First-principles data

gallium (Ga) (No. 64) was studied in LDA (VWN), where its calculated band-gap energy equals 0.00 eV. Measurements on it find a band gap of 0 eV (a metal, no gap).

cubic barium fluoride (No. 225) was studied in PET-OMAD-S+D3(BJ) (machine-learned potential), where its mean κ_lat (T = 300 K) equals 7.139 W/(m K) and its κ_l,avg (300 K, no isotope scattering) equals 7.157 W/(m K). Experiment gives BaF2 (Fm-3m) a thermal conductivity of 11.7 W/(m K) (cubic, 286 K).

CaPb3 (No. 221) was studied in DFT-PBEsol, where its density of states within about 0.2 eV of the Fermi energy equals 0.375 states/eV per atom, its G_H equals 19.05 GPa, its polycrystalline Young's modulus (Hill) equals 49.95 GPa, its single-crystal elastic constant C11 equals 62.41 GPa, its single-crystal elastic constant C12 equals 34.74 GPa and its single-crystal elastic constant C44 equals 23.61 GPa.

α-GeTe (R3m) (-3% uniaxial strain along [1-100]) was studied in PBEsol0, where its calculated smallest direct gap equals 1.621 eV.

MgZnO2 (No. 166) (-0.75% biaxial strain parallel to (11-20)) was studied in DFT-PBEsol, where its lowest zone-center optical phonon frequency (negative if imaginary) equals 167.1 cm⁻¹ and its in-plane (⊥ c) lattice thermal conductivity at 300 K equals 12.48 W/(m K).

Within DFT-PBEsol, Heusler HfPd2Al (No. 225) is found to have an a-axis length of 6.348 angstrom, a density ρ of 10.86 g/cc and a mean NN distance of 2.749 angstrom. As measured, it has a = 6.37 Å (L2_1, polycrystal, powder XRD Rietveld).

NbRu2Ir (No. 123) was studied in DFT-r2SCAN, where its directionally averaged resistivity–mean free path product equals 5.704 10⁻¹⁶ Ω m², its ab-plane ρ × λ equals 5.790 10⁻¹⁶ Ω m², its ρλ product along [001] equals 5.540 10⁻¹⁶ Ω m², its Poisson's ratio (Hill) equals 0.278, its speed of sound (longitudinal, polycrystalline) equals 6.118 km s⁻¹ and its transverse wave speed c_T in a polycrystalline solid equals 3.395 km s⁻¹.

Within DFT-PBE, Al2PAs (No. 156) (+2.4% biaxial strain parallel to (0001)) is found to have an E_strain of 12.92 meV atom⁻¹ and an average in-plane stress (σ_xx + σ_yy)/2 (tensile > 0) of 3.753 GPa.

Within PET-MAD-S 1.6 (machine-learned potential), In3W (Fm-3m) (remark: doubtful: the cell and its end members may not have kept one structure) is found to have an enthalpy of mixing ΔH_mix with respect to pure Im-3m tungsten and Im-3m indium of 848.5 meV atom⁻¹.

RbLuSe2 (No. 166) (with the lattice vectors of RbLuS2) was studied in DFT-PBEsol, where its mean NN distance equals 2.854 angstrom and its average distance from the Se site to its 3 nearest neighbors equals 2.741 angstrom.

Within DFT-PBEsol, YC6 (No. 221) (with the lattice vectors of YB6) is found to have a density of states within about 0.2 eV of the Fermi energy of 0.303 states/eV per atom.

Y4As3P (No. 221) was studied in DFT (LDA), where its G_H equals 59.85 GPa, its polycrystalline Young's modulus (Hill) equals 147.1 GPa, its highest Γ-point phonon frequency of the simulation cell equals 246.0 cm⁻¹, its ΔH_mix relative to YAs (Fm-3m) and YP (Fm-3m) equals 6.886 meV atom⁻¹, its Poisson's ratio (Hill) equals 0.229 and its speed of sound (longitudinal, polycrystalline) equals 5.522 km s⁻¹.

Within DFT-PBE, TiTaCu2 (No. 123) (with the lattice vectors of TiTaRu2) is found to have a density of states within about 0.2 eV of the Fermi energy of 1.124 states/eV per atom, an avg. Fermi velocity v_F of 1.908 10⁵ m/s, an electron spin polarization in an energy window around E_F of -0.30 % and a largest single-site spin moment (m_max) of 0.177 μB.

Within HSE06@PBE, zinc-blende ZnS (No. 216) (-1.5% biaxial strain parallel to (001)) is found to have a calculated band-gap energy of 3.41 eV. Experimentally, unstrained ZnS (zincblende, F-43m) has a band gap of 3.85 eV (19 K, measured value quoted from literature).

Within HSE06@PBE, rhombohedral sodium azide (under biaxial strain of +1.6% in the (0001) plane, other dimensions fixed) is found to have a calculated smallest direct gap of 5.791 eV.

CuAl4 (No. 139) was studied in DFT-PBEsol, where its phonon contribution to the basal-plane electrical resistivity at 300 K equals 4.238 uOhm cm, its phonon contribution to the c-axis resistivity at 300 K equals 5.824 uOhm cm, its electron-phonon coupling constant λ equals 0.381 and its electronic mean free path at T = 300 K equals 15.73 nm.

Na (Im-3m) was studied in DFT-PBEsol, where its density ρ equals 1.051 g/cc, its mean NN distance equals 3.614 angstrom, its a-axis length equals 4.173 angstrom and its average distance from the Na site to its 8 nearest neighbors equals 3.614 angstrom. Measurements on it find a density of 970 kg/m³ (at STP) and a = 4.22 Å (bcc).

Within DFT-r2SCAN, niobium subcarbide (Nb2C) (No. 164) (at 3 GPa) is found to have a phonon contribution to the basal-plane electrical resistivity at 300 K of 23.66 uOhm cm, a phonon contribution to the c-axis resistivity at 300 K of 20.00 uOhm cm, an electron-phonon coupling constant λ of 0.202 and an electronic mean free path at T = 300 K of 13.22 nm. In experiments on Nb2C (hcp, P63/mmc) at ambient pressure, the resistivity is 65 μΩ cm (298 K).

Within DFT-PBEsol, LiAlGe (No. 216) (remark: without LO-TO splitting) is found to have a highest-frequency Γ mode without LO–TO splitting of 338 cm⁻¹.

Within DFT-PBEsol, zinc-blende aluminium phosphide (at 3 GPa) is found to have a mean κ_lat (T = 300 K) of 89.84 W/(m K) and a κ_l,avg (300 K, no isotope scattering) of 89.84 W/(m K). As measured, AlP (cubic, F-43m) at ambient pressure has a thermal conductivity of 92 W/(m K).

Within PBE0@PBE, Li2PdO2 (No. 71) (uniaxially strained by -2.25% along [010]) is found to have a calculated band-gap energy of 3.78 eV.

ScTiN2 (No. 123) was studied in SCAN, where its mean atomic volume equals 10.4 A^3/atom.

IrCuAl2 (No. 123) (with the lattice vectors of NiCuAl2) was studied in DFT-r2SCAN, where its density of states within about 0.2 eV of the Fermi energy equals 0.232 states/eV per atom and its avg. Fermi velocity v_F equals 7.739 10⁵ m/s.

LuLi (No. 221) was studied in PBE+D3(BJ), where its density of states within about 0.2 eV of the Fermi energy equals 0.998 states/eV per atom, its avg. Fermi velocity v_F equals 3.244 10⁵ m/s, its ħω_p (directional average) equals 3.820 eV and its directionally averaged resistivity–mean free path product equals 13.25 10⁻¹⁶ Ω m².

Within TPSS, Na2HgO2 (No. 139) is found to have a calculated smallest direct gap of 1.973 eV.

rock-salt BaS (Fm-3m) was studied in DFT-PBE, where its speed of sound (longitudinal, polycrystalline) equals 4.195 km s⁻¹, its transverse wave speed c_T in a polycrystalline solid equals 2.403 km s⁻¹ and its Debye temperature derived from elastic moduli equals 247.3 K.

gray tin (tin) was studied in PBE+SOC, where its density of states within about 0.2 eV of the Fermi energy equals 0.068 states/eV per atom.

beta-cristobalite silicon dioxide (No. 122) (-1% biaxial strain parallel to (001)) was studied in Vashishta (force field), where its E_strain equals 0.377 meV atom⁻¹ and its average in-plane stress (σ_xx + σ_yy)/2 (tensile > 0) equals -0.428 GPa.

w-boron nitride was studied in PET-OMat-S (machine-learned potential), where its mean atomic volume equals 6.0 A^3/atom. When BN (F-43m) is measured, the volume is 5.91 Å³/atom (diffraction).

TaNb2 (I4/mmm) (on the lattice of TaMo2) was studied in DFT-r2SCAN, where its bulk elastic modulus equals 259 GPa.

Within DFT-PBEsol, TiMoC (P3m1) is found to have a mean atomic volume of 12.3 A^3/atom.

VTaNbC3 (No. 107) was studied in PET-OMAD-S (machine-learned potential), where its mean atomic volume equals 10.4 A^3/atom.